Fe2CoPd [P2/m, No. 10]
functional: EAM (force field)
shear modulus (VRH average): 46.62 GPa
Hill Young's modulus E_H: 127.3 GPa
polycrystalline Poisson's ratio ν (Hill average): 0.365
speed of sound (longitudinal, polycrystalline): 4.862 km s⁻¹
shear sound speed (polycrystalline): 2.241 km s⁻¹
elastic-constant Debye temperature T_D: 324.8 K

AgScSe2 [P4/mmm, No. 123]
functional: LDA
cell volume per atom: 19.9 Å^3/atom

MoW2N3 [I4/mmm], at 2 GPa
functional: CHGNet 0.3.0 (machine-learned potential)
cell volume per atom: 10.5 Å^3/atom

rock-salt copper(II) oxide, at 12 GPa
functional: PBEsol
lattice parameter along the a axis: 4.105 angstrom
mass density: 7.637 g/cc
mean distance to the closest neighbouring atom: 2.053 angstrom
shortest bond length from O to its first coordination sphere: 2.053 angstrom
distance from oxygen to the furthest atom in its first coordination sphere: 2.053 angstrom
change in cell volume: -4.952 %
experimental value: CuO (tenorite, C2/c) at ambient pressure: density 6.509 g/cm³ (299 K, X-ray density)

Al2PAs [R3m, No. 160], +1.2% biaxial strain in the (0001) plane
functional: PBEsol
cell volume per atom: 22.0 Å^3/atom

SiGe [P3m1, No. 156], +3.6% uniaxial strain along [11-20], other dimensions held
functional: PBEsol
softest optical mode frequency at q = 0 (negative if unstable): 52.89 1/cm

TaNb3C4 [Pm, No. 6], on the lattice of TaNb3N4
functional: PBE
computed band gap E_g: 0.00 eV

Li18Sn5Si3 [P3m1, No. 156]
functional: PET-OMat-S (machine-learned potential)
shear modulus (VRH average): 21.34 GPa
Hill Young's modulus E_H: 52.47 GPa
elastic constant C11: 61.46 GPa
elastic constant C12: 27.17 GPa
elastic constant C13: 3.88 GPa
elastic constant C33: 98.69 GPa

rutile germania, +6.75% shear strain between [100] and [001]
functional: GW (G0W0 from PBEsol)
computed band gap E_g: 3.64 eV
experimental value: unstrained GeO2 (rutile, P42/mnm): band gap 4.68 eV

MgZnPI, sheet, +3% uniaxial strain in its plane, at right angles to a shortest lattice vector, other dimensions held
functional: HSE06@PBE
computed lowest direct band-gap energy E_dir: 1.873 eV

FeTi2Te3Se [Cm]
functional: PET-OMat-S (machine-learned potential)
ΔE_f: -0.61 eV per atom

CoNiSi2 [Pmc21], -1.5% biaxial strain in the (010) plane
functional: PBE
lattice parameter along the a axis: 3.081 angstrom
cell parameter along the b axis: 5.907 angstrom
lattice parameter c: 5.167 angstrom
mass density: 6.138 g/cc
mean distance to the closest neighbouring atom: 2.268 angstrom
shortest bond length from Si to its first coordination sphere: 2.250 angstrom

Hf3WGe3Si5 [P2], on the lattice of Ti3WGe3Si5
functional: r2SCAN+rVV10
electronic DOS in a window of about ±0.4 eV centered on the Fermi energy: 0.223 states/eV per atom

NaLiS2 [P3m1, No. 156]
functional: TPSS
remark: doubtful
harmonic average of the effective mass of holes over crystal directions: 0.943 m_0

zirconium diselenide [P-3m1, No. 164]
functional: LDA
cell volume per atom: 23.8 Å^3/atom

tetragonal silicon disulfide, on the lattice of GeS2
functional: GW (G0W0 from PBE)
computed band gap E_g: 4.60 eV

WTaGeSi3 [Cm]
functional: optB88-vdW
ΔE_f: -0.08 eV per atom

alpha-bismuth
functional: PBE
elastic constant C44: 7.34 GPa
ω_max(Γ) of the simulation cell: 101.0 1/cm
experimental value: C44 10.8 GPa (trigonal, single crystal, 293 K)

LaGa2 [P6/mmm, No. 191]
functional: PBE
cell volume per atom: 24.1 Å^3/atom
experimental value: volume 23.71 Å³/atom (diffraction)

Rb2TaNbO6 [Pm, No. 6]
functional: PBE
computed band gap E_g: 2.09 eV

MnCu7Sb4 [Amm2, No. 38], -1% uniaxial strain along [001]
functional: PBE
magnetization M: 0.27 μB per atom

Sn2Cd2Se3Te [Pmmm, No. 47], +2.25% biaxial strain in the (001) plane
functional: PBE
electronic DOS in a window of about ±0.2 eV centered on the Fermi energy: 0.194 states/eV per atom
strain energy: 6.555 meV/atom
average in-plane normal stress (+ tensile, − compressive): 1.729 GPa

CoMnNi [P3m1, No. 156]
functional: PBEsol
remark: doubtful
mass density: 9.412 g/cc
mean distance to the closest neighbouring atom: 2.384 angstrom
lattice parameter along the a axis: 2.425 angstrom
lattice parameter c: 5.976 angstrom
⟨d_NN⟩ (Mn site, 12-fold coordination): 2.419 angstrom

ZnCdO2 [P4/mmm, No. 123]
functional: PBEsol
mass density: 7.577 g/cc
mean distance to the closest neighbouring atom: 2.253 angstrom
lattice parameter along the a axis: 3.194 angstrom
lattice parameter c: 4.507 angstrom
⟨d_NN⟩ (Zn site, 6-fold coordination): 2.257 angstrom